* BiSbSeTe2 (No. 166), two-dimensional structure, 1 layer: rVV10 calculated band gap Eg 0.72 eV
* Mn2ZrWO8 (010) surface (No. 65), 10.5 Å film: HSE06 (remark: not the ground state) calculated band gap Eg 2.25 eV
* ZrSnSe4 (P2/c): r2SCAN calculated band gap Eg 0.54 eV
* Mn2Fe4MgZnN2 (No. 139): HSEsol calculated band gap Eg 0.00 eV
* BaMgPt2Al (100) surface (No. 119), 6.4 Å film: HSE06 calculated band gap Eg 0.00 eV
* Pd2Si (110) surface (No. 225), 12.0 Å film: LDA calculated band gap Eg 0.00 eV; vs measured: bulk Pd2Si (P-62m): band gap = 0 eV (a metal, no gap)
* Ir2Rh3 (010) surface (No. 11), 3.8 Å film: PBEsol calculated band gap Eg 0.00 eV
* CoAuAgSn2 (No. 156): HSE06 calculated band gap Eg 0.00 eV
* La5P4S (100) surface (No. 139), 8.4 Å film: HSE06 calculated band gap Eg 0.00 eV
* TaSn2S4Se2 (No. 8): HSE06+D3(BJ) calculated band gap Eg 0.00 eV
* marcasite-type RuN2: OFR2 calculated band gap Eg 0.00 eV
* Ga2AlAsSe3 (010) surface (No. 8), 3.9 Å film: r2SCAN calculated band gap Eg 2.94 eV
* Mg6SiGe3 (No. 38): PBEsol calculated band gap Eg 0.00 eV
* Sc2AgGa2 (C2/m), (010) surface, 8.5 Å film: r2SCAN+SOC calculated band gap Eg 0.00 eV
* InAl2GaP3Sb (No. 6): HSE06 calculated band gap Eg 1.04 eV
* Sc3MoN4 (No. 13): HSE12 calculated band gap Eg 0.00 eV
* CaAgGe2 (No. 62): r2SCAN+SOC calculated band gap Eg 0.00 eV
* InTe (No. 166), two-dimensional structure, 1 layer: HSE06+D3 calculated band gap Eg 2.08 eV; vs measured: InTe (P63/mmc): band gap = 2.1 eV (film, 1 layer, scanning tunnelling spectroscopy)
* Mg2STe (R3m), (11-20) surface, 12.8 Å film: HISS+SOC calculated band gap Eg 3.19 eV
* FrRb2TaTe4 (001) surface (No. 121), 9.2 Å film: HISS calculated band gap Eg 2.36 eV
* Hf2S (11-20) surface (No. 194), 8.4 Å film: PBEsol calculated band gap Eg 0.00 eV
* YFe2Ge2 (I4/mmm), (100) surface, 5.9 Å film: optB88-vdW calculated band gap Eg 0.00 eV; vs measured: bulk YFe2Ge2 (I4/mmm): band gap = 0 eV (a metal, no gap)
* Rh5CoAl4 (P4/mmm), (110) surface, 6.3 Å film: N12 calculated band gap Eg 0.00 eV
* Ta2Rh3 (100) surface (No. 43), 9.4 Å film: v2-sregTM calculated band gap Eg 0.00 eV